Computed values

Co3 Ni1 Si8 in Cmmm, -2.4% biaxial strain in the (001) plane, other dimensions held by DFT (r2SCAN) → D(E) averaged from about 0.4 eV below to about 0.4 eV above EF 0.249 states/eV per atom, strain energy per atom 22.00 meV atom⁻¹, mean in-plane stress σ∥ (positive = tensile) -12.33 GPa
Mo3ReS6Te2 in Cm, at 6 GPa by rev-vdW-DF2 → D(E) averaged from about 0.4 eV below to about 0.4 eV above EF 0.256 states/eV per atom
chromium(III) nitride (CrN) in I4/mmm, +2% biaxial strain in the (110) plane by optB86b-vdW → D(E) averaged from about 0.4 eV below to about 0.4 eV above EF 0.756 states/eV per atom, largest on-site spin moment 2.398 μB [measured: unstrained CrN (orthorhombic antiferromagnetic, Pnma): ordered moment = 2.36 μB (for Cr, neutron diffraction)]
Ga3 Mg2 Si4 Sr2 Zn1 in Cm by DFT-PBEsol → D(E) averaged from about 0.4 eV below to about 0.4 eV above EF 0.255 states/eV per atom
ordered Co3NiSi0.5Ge1.5 in P3m1 by DFT-PBEsol → D(E) averaged from about 0.4 eV below to about 0.4 eV above EF 0.990 states/eV per atom, spin polarization around the Fermi energy -1.26 %, largest on-site spin moment 0.064 μB
Rh1 S1 Si1 in P21/c by SCAN → D(E) averaged from about 0.4 eV below to about 0.4 eV above EF 0.171 states/eV per atom
Ag1 Bi2 Hg1 Sr2 in P3m1, +1.5% biaxial strain in the (0001) plane, other dimensions held by DFT (LDA) → D(E) averaged from about 0.4 eV below to about 0.4 eV above EF 0.281 states/eV per atom
Co2Ni3PtSi6 in Pm by DFT-PBEsol → D(E) averaged from about 0.4 eV below to about 0.4 eV above EF 0.277 states/eV per atom
Cu1 O3 V1 in Im-3, +1.6% biaxial strain in the (111) plane by DFT (LDA) → D(E) averaged from about 0.4 eV below to about 0.4 eV above EF 0.560 states/eV per atom
orthorhombic URe2, +3% biaxial strain in the (001) plane, other dimensions held by hybrid DFT (HSE06) → D(E) averaged from about 0.4 eV below to about 0.4 eV above EF 0.914 states/eV per atom
B2 Ca1 La1 Ni6 Pt2 in P6/mmm, -1% biaxial strain in the (0001) plane by WC → D(E) averaged from about 0.4 eV below to about 0.4 eV above EF 0.444 states/eV per atom, strain energy per atom 2.872 meV atom⁻¹, mean in-plane stress σ∥ (positive = tensile) -3.298 GPa
Co2 Fe3 Ni3 Pt4 in P2/m by hybrid DFT (HSE06) → D(E) averaged from about 0.4 eV below to about 0.4 eV above EF 0.199 states/eV per atom, spin polarization around the Fermi energy -10.76 %, largest on-site spin moment 3.562 μB
Cu9 Mn2 Sb1 in P4/mmm by DFT-PBEsol → D(E) averaged from about 0.4 eV below to about 0.4 eV above EF 0.519 states/eV per atom, spin polarization around the Fermi energy -43.79 %, largest on-site spin moment 3.580 μB
ordered Ba0.5Ca0.5RhO4 in C2 by DFT-PBEsol → D(E) averaged from about 0.4 eV below to about 0.4 eV above EF 0.621 states/eV per atom, spin polarization around the Fermi energy 28.95 %, largest on-site spin moment 0.543 μB
Cr2ZrS4 in C2/m, no spin by DFT-PBEsol → D(E) averaged from about 0.4 eV below to about 0.4 eV above EF 0.721 states/eV per atom, energy referenced to the state obtained from a ferromagnetic (FM) initial guess 99.75 meV per Cr atom
Ni5Sn in R32, no spin by DFT (r2SCAN) → D(E) averaged from about 0.4 eV below to about 0.4 eV above EF 1.448 states/eV per atom
Cd4 Pb1 Pd6 Sn1 in C2/m by hybrid DFT (HSE06) → D(E) averaged from about 0.4 eV below to about 0.4 eV above EF 0.306 states/eV per atom
Ag2 O4 Tl1 in I41/a by DFT-PBEsol (remark: doubtful: the average over energy may be far from the value at the Fermi level itself, and can even change the other way) → D(E) averaged from about 0.4 eV below to about 0.4 eV above EF 0.474 states/eV per atom
Hf1 O8 Ta3 in I-42m, on the lattice of Ta3TiO8 by DFT-PBEsol → D(E) averaged from about 0.4 eV below to about 0.4 eV above EF 0.895 states/eV per atom
Ir1 Pb1 Rh1 Sc3 in I4/mmm, I4/mmm order with 80% unlike pairs by DFT (r2SCAN) → D(E) averaged from about 0.4 eV below to about 0.4 eV above EF 0.519 states/eV per atom, energy relative to the I4/mmm ordering with 100% unlike pairs 1.651 meV atom⁻¹
Ga3Al3N5Sb in Pmm2 by MGGAC → D(E) averaged from about 0.4 eV below to about 0.4 eV above EF 0.091 states/eV per atom
B5 In1 N3 P3 in Cm by hybrid DFT (HSE06) → D(E) averaged from about 0.4 eV below to about 0.4 eV above EF 0.052 states/eV per atom
La9 Ni2 Sn3 in P-3m1 by BLYP → D(E) averaged from about 0.4 eV below to about 0.4 eV above EF 1.065 states/eV per atom
TaW3Se5Te3 in P3m1 by DFT-PBEsol → D(E) averaged from about 0.4 eV below to about 0.4 eV above EF 0.506 states/eV per atom